Computed values

When the (0 0 1) facet of Ti2CaF10 [C2/m] is calculated with DFT (r2SCAN), the E_vac − E_VBM is 10.2 eV. We ran r²SCAN+rVV10 on the (1 0 1) facet of GaIn3Bi2S9 [P21/m] and found that its E_vac − E_VBM is 5.3 eV. Experimentally, NiO (Fm-3m) has an ionisation energy of 5.4 eV. When the (1 0 0) facet of nickel monoxide [Fm-3m] is calculated with r²SCAN+U+rVV10, the E_vac − E_VBM is 5.2 eV. We ran DFT (r2SCAN) on the (1 0 0) facet of magnesium aluminium oxide spinel and found that its E_vac − E_VBM is 6.5 eV. When the (1 1 1) facet of MoNaRb2Cl6 [Fm-3m] is calculated with r²SCAN+U+rVV10, the E_vac − E_VBM is 5.1 eV. We ran DFT (r2SCAN) on the (010) surface of NdTaO4 [C2/c] (remark: 4f levels left out) and found that its E_vac − E_VBM is 7.4 eV. In experiments on the (10-10) surface of ZnO (P63mc), the ionisation energy is 7.82 eV ((10-10) face). We ran r²SCAN+U on the (10-10) facet of wurtzite zinc monoxide and found that its E_vac − E_VBM is 5.9 eV. We ran r²SCAN+rVV10 on the (010) surface of AgZnGaS3 [Cm] and found that its E_vac − E_VBM is 6.1 eV. When the (1 0 2) facet of ordered Mg0.75Zn0.25Te [I-42m] is calculated with r²SCAN+rVV10, the E_vac − E_VBM is 5.9 eV. We ran r²SCAN+rVV10 on the (0 0 1) facet of ordered GeSe0.25S0.75 [P-1] and found that its E_vac − E_VBM is 5.1 eV. When the (0 1 1) facet of SnSr2Se3F2 [Pnma] is calculated with DFT (r2SCAN), the E_vac − E_VBM is 5.3 eV. We ran r²SCAN+rVV10 on the (0 1 0) facet of Mo3MgS4 [P-1] and found that its E_vac − E_VBM is 4.9 eV.